How well do first-principles methods describe K3Au3Sb2 (R-3m)?

### Volume
| source | value | notes |
|---|---|---|
| r2SCAN+D3(BJ) | 29.5 Å³/atom | calculated |
| rev-vdW-DF2 | 29.93 Å³/atom | calculated |
| PET-OMat-S (machine-learned potential) | 31.81 Å³/atom | calculated |
| HSE06 | 31.44 Å³/atom | calculated |
| HSEsol | 29.84 Å³/atom | calculated |
| r2SCAN | 30.56 Å³/atom | calculated |
| r2SCAN+rVV10 | 29.44 Å³/atom | calculated |
| LDA | 27.09 Å³/atom | calculated |
| PBEsol | 29.27 Å³/atom | calculated |
| MACE-MPA-0 (machine-learned potential) | 31.99 Å³/atom | calculated |
| PBE | 31.79 Å³/atom | calculated |
| PET-MAD-S 1.6 (machine-learned potential) | 30.59 Å³/atom | calculated |
| expt. | 29.83 Å³/atom | diffraction |

### Lattice constant c
| source | value | notes |
|---|---|---|
| PBEsol | 21.57 Å | calculated |
| PBE | 21.79 Å | calculated |
| expt. | 21.52 Å | diffraction |

### Lattice constant a
| source | value | notes |
|---|---|---|
| PBE | 6.38 Å | calculated |
| PBEsol | 6.158 Å | calculated |
| expt. | 6.198 Å | diffraction |